RPBE gives HfO2 (hafnia) (Pbcn) (compare: structure) a V_0 (RPBE) of 12.85 Å³/atom and an energy of formation E_f at the RPBE level of -3.271 eV atom⁻¹. Experiment gives HfO2 (P21/c) a volume of 11.53 Å³/atom (diffraction). Experiment gives HfO2 (phase not stated) a formation enthalpy of -271.5 kcal/mol (298 K).
RPBE predicts that NbAsO5 (niobium oxide arsenate) (P-1) (compare: structure) has a V_0 (RPBE) of 11.34 Å³/atom and an energy of formation E_f at the RPBE level of -1.614 eV atom⁻¹.
RPBE gives In3SnO6 (R-3) (compare: mixture) a V_0 (RPBE) of 14.46 Å³/atom and an energy of formation E_f at the RPBE level of -1.310 eV atom⁻¹.
RPBE predicts that NaLi2Sn (Fm-3m) (compare: mixture) has a V_0 (RPBE) of 21.73 Å³/atom and an energy of formation E_f at the RPBE level of -0.270 eV atom⁻¹.